At the HSE06 level, Hg4Sb4O5Br6 [P21/c] shows a calculated smallest direct gap of 3.30 eV.

At the HSE06 level, NaCaSbO4 [Pmc2_1] shows a calculated smallest direct gap of 3.96 eV.

According to HSE06, Na2H(OH) [P2_1/m] has a calculated smallest direct gap of 5.15 eV.

At the HSE06 level, Cd3ZnTe4 [Pmn2_1] shows a calculated smallest direct gap of 1.74 eV.

According to HSE06, RbGeAsI6 [R3] has a calculated smallest direct gap of 1.56 eV and a calculated Eg^SOC of 1.43 eV.

At the HSE06 level, palmierite-type barium orthovanadate shows a calculated smallest direct gap of 5.56 eV. Experiment gives it an optical gap of 3.57 eV (powder, diffuse reflectance edge).

At the HSE06 level, strontium nitride bromide [R-3m] shows a calculated smallest direct gap of 2.94 eV.

According to HSE06, lithium permanganate [Cmcm] has a calculated smallest direct gap of 2.70 eV.

According to HSE06+D3, cesium silver antimony chloride double perovskite has a calculated smallest direct gap of 3.26 eV, a volumetric mass density of 3.94 g/cm3 and an energy above the convex hull of competing phases of -3 meV per atom.

At the HSE06 level, MgZnTiO4 [Imma] shows a calculated smallest direct gap of 3.98 eV and a volumetric mass density of 4.49 g/cm3.

According to HSE06, Li4TaAs3 [Ibca] has a calculated smallest direct gap of 1.48 eV and a calculated Eg^SOC of 1.46 eV.

According to HSE06, aluminum thiophosphate [P-42c] has a calculated smallest direct gap of 4.14 eV.